Calculated properties

SevenNet-l3i5+D3(BJ) (machine-learned potential) gives Cu2InAlSe4 (I-4, no. 82) (+1.5% equibiaxial strain in (001)) a min. optical phonon freq. at Γ (imag. as negative) of 50.18 cm^-1.

DFT (PBEsol) gives BaBi2O4 (Cmcm, no. 63) a min. optical phonon freq. at Γ (imag. as negative) of -93.43 cm^-1, a direction-averaged optical dielectric constant of 7.255 and a static refractive index n(0) averaged over directions of 2.693.

r2SCAN meta-GGA gives corundum V2O3 (R-3c) (-1% biaxial strain in the (11-20) plane) (remark: doubtful) a min. optical phonon freq. at Γ (imag. as negative) of 108.6 cm^-1.

As measured, Na0.5K0.5NbO3 (alloy, Amm2) has a refractive index of 2.23 (film, at 670 nm, along c, 298 K, approximate value, waveguide refractometry). As measured, unstrained KNaNb2O6 (alloy, Amm2) has an electronic permittivity of 4.8 (99% dense, 295 K, oscillator fit to infrared reflectivity and THz spectra). DFT (PBEsol) gives KNaNb2O6 (Pm, no. 6) (-2.25% (001) biaxial strain, out-of-plane dimension fixed) a min. optical phonon freq. at Γ (imag. as negative) of 95.49 cm^-1, a direction-averaged optical dielectric constant of 5.483 and a static refractive index n(0) averaged over directions of 2.342.

r2SCAN meta-GGA predicts that LiMgLaPd2 (I-4m2, no. 119) (-0.8% axial strain in the [100] direction) has a min. optical phonon freq. at Γ (imag. as negative) of 81.38 cm^-1.

DFT (PBEsol) gives In2GaAlSb4 (R3m, no. 160) a min. optical phonon freq. at Γ (imag. as negative) of 28.75 cm^-1, a direction-averaged lattice contribution to the thermal conductivity at room temperature of 10.87 W/(m K), a lattice thermal conductivity κ_⊥ (normal to c) at room temperature of 11.81 W/(m K), a κ_ph ∥ c at room temperature of 8.981 W/(m K) and an average lattice thermal conductivity of the isotopically pure crystal at room temperature of 10.96 W/(m K).

DFT (PBEsol) predicts that YLu3Zr2P6 (Amm2, no. 38) (+0.75% equibiaxial strain in (010)) has a min. optical phonon freq. at Γ (imag. as negative) of 79.72 cm^-1.

r2SCAN meta-GGA gives Ba2CoAgC (P4/mmm) (at 3 GPa) a min. optical phonon freq. at Γ (imag. as negative) of 23.15 cm^-1.

optB88-vdW gives PtTe5 (Cmmm, no. 65) (at 3 GPa) a min. optical phonon freq. at Γ (imag. as negative) of 19.06 cm^-1.

r2SCAN meta-GGA gives Mg4PdTl (I422) a min. optical phonon freq. at Γ (imag. as negative) of 70.40 cm^-1.

SevenNet-0 (machine-learned potential) gives YGaO2S (P4mm, no. 99) a min. optical phonon freq. at Γ (imag. as negative) of 133.2 cm^-1.

DFT-LDA gives In3AlSbAs3 (Pmm2) (at 2 GPa) a min. optical phonon freq. at Γ (imag. as negative) of 40.04 cm^-1.

r2SCAN meta-GGA predicts that Cs4SiGeS6 (Cm, no. 8) (at 4 GPa) has a min. optical phonon freq. at Γ (imag. as negative) of 21.75 cm^-1.

HSE06 hybrid DFT predicts that orthorhombic NiGe (Pnma) (-2% biaxial strain in the (001) plane) has a min. optical phonon freq. at Γ (imag. as negative) of 109.0 cm^-1.

BEEF-vdW predicts that 1T-VSe2 (P-3m1) (remark: doubtful: it relaxed to a cell whose proportions differ from the given one's by over 8%) has a min. optical phonon freq. at Γ (imag. as negative) of 135.8 cm^-1.

DFT-LDA gives LiAgGa2S4 (I-42m) (+1.2% biaxial strain in the (001) plane) a min. optical phonon freq. at Γ (imag. as negative) of 62.90 cm^-1.

DFT (PBEsol) gives NiSnO3 (R-3, no. 148) (-2.25% [11-20] uniaxial strain, lateral dimensions fixed) a min. optical phonon freq. at Γ (imag. as negative) of 141.1 cm^-1.

DFT (PBEsol) predicts that Pb2Si3C4Ge (R3m, no. 160) (at 6 GPa) has a min. optical phonon freq. at Γ (imag. as negative) of 43.07 cm^-1.

MACE-MPA-0 (machine-learned potential) gives PtRhCu6 (P4/mmm, no. 123) a min. optical phonon freq. at Γ (imag. as negative) of 92.46 cm^-1.

MACE-MPA-0 (machine-learned potential) gives Pt8Cu2ZnHg (I4/mmm, no. 139) a min. optical phonon freq. at Γ (imag. as negative) of 46.83 cm^-1.

r2SCAN meta-GGA predicts that MgCd3S2Se2 (Fmm2, no. 42) has a min. optical phonon freq. at Γ (imag. as negative) of 53.20 cm^-1, a direction-averaged lattice contribution to the thermal conductivity at room temperature of 5.719 W/(m K) and an average lattice thermal conductivity of the isotopically pure crystal at room temperature of 5.858 W/(m K).

DFT (PBEsol) predicts that CsBiSeTe (R3m, no. 160) has a min. optical phonon freq. at Γ (imag. as negative) of 44.44 cm^-1, a direction-averaged lattice contribution to the thermal conductivity at room temperature of 1.326 W/(m K), a lattice thermal conductivity κ_⊥ (normal to c) at room temperature of 1.391 W/(m K), a κ_ph ∥ c at room temperature of 1.194 W/(m K) and an average lattice thermal conductivity of the isotopically pure crystal at room temperature of 1.327 W/(m K).

MACE-MPA-0 (machine-learned potential) predicts that PtNiCuAl3 (P3m1) has a min. optical phonon freq. at Γ (imag. as negative) of 78.15 cm^-1.

DFT (PBEsol) predicts that SnGe6Si (I-4, no. 82) (+2% equibiaxial strain in (001)) has a min. optical phonon freq. at Γ (imag. as negative) of 68.40 cm^-1.

HSEsol predicts that CoB2 (P63/mmc, no. 194) (using the RuB2 cell parameters) has a min. optical phonon freq. at Γ (imag. as negative) of 214.1 cm^-1.

SevenNet-0 (machine-learned potential) predicts that CsRbYInO4 (P2/m, no. 10) has a min. optical phonon freq. at Γ (imag. as negative) of 53.25 cm^-1.

PET-OMat-S (machine-learned potential) gives ZnScSe2 (R-3m, no. 166) a min. optical phonon freq. at Γ (imag. as negative) of 74.11 cm^-1.

DFT (PBEsol) predicts that LaCoCd5 (P4/mmm) has a min. optical phonon freq. at Γ (imag. as negative) of 23.21 cm^-1.

r2SCAN meta-GGA predicts that In4As2NP (Cm) (at 1 GPa) has a min. optical phonon freq. at Γ (imag. as negative) of 34.91 cm^-1.

MACE-MPA-0 (machine-learned potential) gives CaAgCdSi2 (I-4m2, no. 119) a min. optical phonon freq. at Γ (imag. as negative) of 74.71 cm^-1.

DFT-LDA gives ScTaO4 (I-4m2, no. 119) (-1.5% axial strain in the [001] direction) a min. optical phonon freq. at Γ (imag. as negative) of 110.6 cm^-1.

HSE06 hybrid DFT gives MgCd2S2Se (Imm2, no. 44) (at 1 GPa) a min. optical phonon freq. at Γ (imag. as negative) of 51.79 cm^-1.